Simulation summary

## Ta6S11Br [P3], far pair
r²SCAN+D3(BJ) results
remark: doubtful: the cells may differ in a second way, such as a distortion that only some of them made, so their differences needn't come from the stated change
interaction energy of the pair (negative for attraction): -0.297 eV

## Cd4As3P5 [P1]
HSEsol results
calculated band gap: 1.9 eV

## Hf4ZrC5 [I4/mmm]
PET-OMat-S (machine-learned potential) results
energy of formation: -1.0 eV per atom

## Rh3Cu [P-6m2], (11-20) surface, 6.7 Å film
HSE06 hybrid DFT results
remark: doubtful: it includes the strain energy of another functional's geometry
surface energy: 2.2 J/m²

## Ba2MgAs2 [Ibam], substitutional Se on the As site (SeAs), 1 in 12
HSE06 hybrid DFT results
calculated widest gap near the Fermi level: 1.291 eV
calculated gap between filled and empty levels: 0.000 eV

## CaMnF6 [P312], Bi substituting for Ca, 1 in 6
r2SCAN meta-GGA results
lattice constant a: 5.094 Å
lattice constant c: 4.867 Å
mean distance from the doped site to its 6 nearest neighbours: 2.272 Å
change in volume per atom: 1.274 %

## Au6AgSn [P-6m2], neutral missing Au atom (VAu) (site 2 of 2), 24-atom cell, from the pure elements
HSE06 hybrid DFT results
remark: doubtful: it includes the strain energy of another functional's geometry
defect formation energy: 0.4 eV

## K2NaScF6 [I4/m]
r²SCAN+D3(BJ) results
volume: 15 Å³ per atom
experiment: K2NaScF6 (Fm-3m): volume 15.20 Å³/atom (diffraction)

## indium orthotantalate [C2/m], (0 0 1) surface plane, 13.2 Å film
HSE06 hybrid DFT results
electron affinity: 5.5 eV

## SrAg2GeSi [I4mm], (1 0 0) surface plane, 6.6 Å film
r²SCAN+rVV10 results
density of states within about 0.2 eV of the Fermi level: 0.370 states/eV per atom

## Cs2GeBr6 [Fm-3m], neutral Br antisite on the Ge site (BrGe), 36-atom cell, from the pure elements
HSE06 hybrid DFT results
defect formation energy: 4.9 eV

## Hf2TiN2O3 [Amm2], neutral Hf vacancy (site 2 of 3), 48-atom cell
DFT (PBEsol) results
mean outward shift of the defect site's first shell of neighbours: 0.064 Å
largest shift of a host atom: 0.271 Å

## Sm2Mo2C3 [C2/m], (1 1 0) surface plane, 9.8 Å film
DFT (PBEsol) results
density of states within about 0.2 eV of the Fermi level: 3.044 states/eV per atom
spin polarisation near the Fermi level: 80.82 %
largest spin moment on one atom: 5.526 μB

## Pb4SnSe2Te3 [I4mm]
WC results
remark: doubtful: it includes the strain energy of another functional's geometry
energy of formation: -0.4 eV per atom

## Co5Se8 [F-43m], (0 0 1) surface plane, 4.8 Å film
DFT-LDA results
remark: doubtful: it includes the strain energy of another functional's geometry
surface energy: 0.4 J/m²

## AcScTeO6 [P312], (11-20) surface plane, 5.4 Å film
r²SCAN+rVV10 results
surface energy: 1.3 J/m²

## Ti2TaSb [P4/mmm], (1 1 0) surface plane, 9.7 Å film
r2SCAN meta-GGA results
density of states within about 0.2 eV of the Fermi level: 0.816 states/eV per atom

## GaAl4As2Sb3 [I-4m2], (1 0 0) surface plane, 4.2 Å film
HSE06 hybrid DFT results
ionization potential: 5.4 eV

## YZnSn2 [P4/nmm], (1 0 0) surface plane, 8.6 Å film
rVV10 results
work function: 4.0 eV

## BaSrSH2 [C2/m]
DFT (PBEsol) results
mean electron mass: 0.72 electron masses

## Cd4HgS5 [Imm2], (100) surface, 8.3 Å film
WC results
surface energy: 0.4 J/m²

## Pt2AuCu [P63/mmc], (11-20) surface plane, 4.1 Å film
HSE06 hybrid DFT results
remark: doubtful
density of states within about 0.2 eV of the Fermi level: 0.583 states/eV per atom

## TiHf4NbC6 [P3m1], substitutional Zr on the Hf site (ZrHf) (site 1 of 4), 1 in 16
DFT (PBEsol) results
density of states within about 0.4 eV of the Fermi level: 0.210 states/eV per atom

## BaAg3Sn [I4mm], (1 0 0) surface plane, 9.9 Å film
r²SCAN+rVV10+SOC results
density of states within about 0.2 eV of the Fermi level: 0.575 states/eV per atom